DFT results

crystal	space group	case	functional	average volume per atom [Å^3/atom]	experiment
IrSn2	Fm-3m, #225	pressurized to 2 GPa	PW91	22.1	IrSn2 (Fm-3m) at ambient pressure: volume 21.22 Å³/atom (diffraction)
chalcopyrite ZnSnAs2	I-42d, #122	-	revPBE	27.8	volume 25.04 Å³/atom (diffraction)